Computed values

Compound & Space group & System & measured & Theory & Calculated band gap E$_g$ [eV] \\
\hline
HfTiAl6 & P-6m2 & - & - & PBEsol+DMFT & 0.0 \\
Ag$_2$GeS$_3$ & #36 & - & band gap = 2.04 eV (powder, UV-vis diffuse reflectance) & MGGAC & 1.4 \\
ZrSeTe & #164 & - & - & r²SCAN+rVV10 & 0.0 \\
Cd4LaY & F-43m & on the lattice of Mg4LaY & - & HSEsol & 0.0 \\
potassium lead tin antimonide (K$_2$PbSnSb$_2$) & #156 & in the K$_2$PbSnAs$_2$ lattice & - & HSE12s & 0.7 \\
Mg$_4$CuGa intermetallic & #97 & - & - & HSE03 & 0.0 \\
ZnGeSe$_3$ & #148 & - & - & HSEsol & 0.5 \\
InAl$_2$PAs$_2$ & #119 & [110] axis strained uniaxially by -3% & - & M05 & 2.8 \\
NaCl-type mercury sulfide & - & - & HgS (red, P3121): band gap = 2.07 eV & r²SCAN & 0.0 \\
hcp Mn & P63/mmc & - & Mn (P4132): band gap = 0 eV (a metal, no gap) & LDA & 0.0 \\
alpha-Bi$_2$SeO$_5$ & - & ε$_{biax}$ = +1.5% in the (001) plane & - & r²SCAN+D3(BJ) & 3.4 \\
barium calcium cadmium phosphide (BaCaCdP$_2$) & #36 & - & - & HSE06 & 1.6 \\
strontium metaborate & #66 & - & - & PBEsol & 5.1 \\
MgLaNi2Ga2 & C2/m & - & - & HSE06 & 0.0 \\
In$_5$As$_3$Sb$_2$ & #160 & - & InAs0.6Sb0.4 (random alloy without CuPt ordering, F-43m): band gap = 0.12 eV (film, 13 K, photoluminescence) & HISS & 0.2 \\
CaAg$_3$Ga intermetallic & #107 & in the SrAg$_3$Ga lattice & - & MS1 & 0.0 \\